DFT results

formula & symmetry & case & lab value & method & remark & calculated energy gap [eV] \\
\hline
C7H7NO2S4 & P21/c & at 1 GPa & - & DD-RSH-CAM & - & 3.21 \\
Al2SSe2 & I41md & at 2 GPa & - & DFT-HSE06 & - & 3.44 \\
GaAl$_{7}$P$_{2}$As$_{6}$ & Pm & - & - & DFT-PBEsol & - & 1.29 \\
CBr4 & C2/c & at 8 GPa & - & HSE06+D3 & - & 3.52 \\
3R-niobium disulphide & - & - & NbS2 (phase not stated): band gap 0 eV (a metal, no gap) & optPBE-vdW & - & 0.00 \\
MnCoGa & I4mm & - & - & PBEsol+SOC & - & 0.00 \\
Y$_{9}$ZnGa$_{2}$ & Cmmm & - & - & optPBE-vdW & - & 0.00 \\
NiCu$_{3}$Al$_{8}$ & C222 & 12 GPa & - & DFT-HSE06 & - & 0.00 \\
Bi$_{2}$OS$_{2}$ & P4/nmm & under biaxial strain of -1.5% in the (001) plane & Bi2OS2 (P4/nmm): optical gap 0.99 eV (from a Tauc plot that assumes a direct transition, at an unstated temperature, by diffuse reflectance, on a powder) & HSE06+D3 & - & 1.32 \\
monoclinic lanthanum tantalate & P2$_{1}$/c & - & - & M06-SX & - & 5.60 \\
Ba$_{3}$Fe$_{2}$GeO$_{9}$ & P-3m1 & - & - & HLE17 & - & 0.00 \\
Zr$_{2}$IrRu$_{3}$ & R-3m & under biaxial strain of +1.5% in the (0001) plane & - & HSEsol & - & 0.00 \\
Fe2Mn3Pd4 & C2/m & - & - & HISS & not the ground state & 0.00 \\
Ga$_{4}$AlP$_{5}$ & I-4m2 & 3 GPa & - & DFT-PBEsol & - & 1.38 \\
C$_{4}$H$_{5}$N$_{3}$Se & P-1 & 1.5 GPa & - & HLE17 & - & 3.63 \\
Na$_{4}$Y$_{2}$ScInSe$_{8}$ & C2/m & - & - & DFT-HSE06 & - & 1.35 \\